DFT results

Q: What does PBEsol give for Li2RhGa [F-43m] (on the lattice of Li2AuGa)?
A: The D(E) averaged from about 0.2 eV below to about 0.2 eV above EF is 0.365 states/eV per atom and the Fermi-surface average of vF is 7.188 10⁵ m/s.

Task: estimate the PBE+D3(BJ) result for LiBiO2 [P4mm].
Answer: lowest optical phonon frequency at Γ (imaginary shown as negative) 217.8 cm^-1, average ε∞ 6.620 and orientationally averaged refractive index in the long-wavelength limit 2.573

Q: What does PBE0 give for CsGeFI2 [P4/mmm, no. 123]?
A: The calculated Eg^dir is 1.911 eV.

Q: What does PBE give for zinc-blende AlAs [F-43m] (-2% biaxial strain in the (001) plane)?
A: The lowest optical phonon frequency at Γ (imaginary shown as negative) is 352.7 cm^-1 and the average ε∞ is 9.432.
In the lab, unstrained AlAs (F-43m) shows an electronic permittivity of 8.16.

Q: What does PBEsol give for EuZnSi [Immm] (+1.6% biaxial strain in the (100) plane)?
A: The lattice constant a is 4.147 Å, the b lattice parameter is 7.403 Å, the unit-cell edge length c is 8.232 Å, the crystal density is 6.450 g/cm³, the ⟨dNN⟩ is 2.660 Å and the shortest bond length from Eu to its first coordination sphere is 3.168 Å.

Task: estimate the HSE06 result for Y3Sc2BN6 [P3m1].
Answer: calculated bandgap energy 1.11 eV

Task: estimate the PBEsol result for Co5Pd [P-3m1].
Answer: lattice constant a 2.529 Å, unit-cell edge length c 24.31 Å, crystal density 9.895 g/cm³, ⟨dNN⟩ 2.440 Å, shortest bond length from Pd to its first coordination sphere 2.529 Å and longest Pd–X distance (X = first-shell neighbor) 2.848 Å

Q: What does PET-OMat-S (machine-learned potential) give for MnFePt2 [I-4m2, no. 119] (remark: not the ground state)?
A: The Hill shear modulus is 105.5 GPa, the E_VRH is 283.1 GPa, the elastic stiffness c11 is 373.7 GPa, the elastic stiffness c12 is 286.6 GPa, the elastic stiffness c13 is 240.0 GPa and the elastic stiffness c33 is 403.1 GPa.